DFT results

[HSE06] m-HfO2, uniaxial strain ε = +1% along [001]: computed minimum direct band gap = 5.753 eV [experiment: unstrained HfO2 (monoclinic, P21/c): smallest direct gap 5.61 eV (powder, 300 K, diffuse reflectance)]
[HISS] MgSc2ZrO6 in R3: computed minimum direct band gap = 7.090 eV
[r2SCAN] InGa3P2As2 in P3m1, at a pressure of 1 GPa: computed minimum direct band gap = 1.037 eV
[r2SCAN+D3(BJ)-ATM] LaGaOS2 in Pca21: computed minimum direct band gap = 2.900 eV [experiment: LaGaOS2 (Pbcm): band gap 3.0 eV (diffuse reflectance)]
[QSGW] NaO in C2/m: computed minimum direct band gap = 7.444 eV
[BEEF-vdW] Lu2Sc3AgSe8 in R3m: computed minimum direct band gap = 1.467 eV
[LDA] HgGaBr4 in P-1, at 6 GPa: computed minimum direct band gap = 2.260 eV
[HSE06] InGa3SbAs3 in Amm2, at a pressure of 2 GPa: computed minimum direct band gap = 0.851 eV
[HSE03] Li2YAlO4 in I-42m, on the lattice of Li2LaAlO4: computed minimum direct band gap = 6.053 eV
[MS2] RbSbTe2 in R-3m: computed minimum direct band gap = 1.289 eV
[HSE06] MgCd2Se3 in P-3m1, on the lattice of MgCd2S3: computed minimum direct band gap = 1.883 eV
[DD-RSH-CAM] Ba2Sr2AsSbI2 in P2/m: computed minimum direct band gap = 1.984 eV
[HSE06] SrBiBS4 in C2/m, +2.4% (100) biaxial strain, out-of-plane dimension fixed: computed minimum direct band gap = 2.809 eV
[HSE06] Mg6CdO7 in Immm: computed minimum direct band gap = 4.730 eV
[HSE06+D3(BJ)] 1T-HfS2, (0001) in-plane biaxial strain of +0.75%: computed minimum direct band gap = 2.810 eV
[HSE06] Sn2HfSiO6 in R3, -3% (0001) biaxial strain, out-of-plane dimension fixed: computed minimum direct band gap = 3.859 eV
[B3LYP] Lu3NbO7 in Cmcm: computed minimum direct band gap = 4.731 eV [experiment: Lu3NbO7 (alloy, Fm-3m): band gap 3.8 eV (absorption edge in optical transmission)]
[DD-RSH-CAM] AgCNS in Pnnm, (001) in-plane biaxial strain of -1.5%: computed minimum direct band gap = 4.984 eV
[HISS] LaCuS2 in P3m1, sheared by +1.5% between the [0001] and [1-100] axes: computed minimum direct band gap = 3.473 eV, energy difference ΔE with respect to the unstrained lattice = 0.307 meV per atom, shear stress = 0.291 GPa
[HSE06] CaCuTeF in P4/nmm, (001) in-plane biaxial strain of -0.75%: computed minimum direct band gap = 2.701 eV, energy difference ΔE with respect to the unstrained lattice = 0.671 meV per atom, mean biaxial stress (tension positive) = -0.755 GPa
[HSE06+D3(BJ)] WMoSe3Te in P3m1: computed minimum direct band gap = 1.851 eV
[DD-r2SCANH] MgSe in P4_2/mnm, sheared by +2.25% between the [001] and [110] axes: computed minimum direct band gap = 4.481 eV [experiment: unstrained MgSe (zinc blende, F-43m): band gap 4.05 eV (300 K)]
[HSE12s] AgCuZnGeTe4 in I-4, +1.5% biaxial strain in the (001) plane (remark: doubtful): computed minimum direct band gap = 0.501 eV
[LDA] CdSiN2 in I-42d, at a pressure of 10 GPa: computed minimum direct band gap = 2.686 eV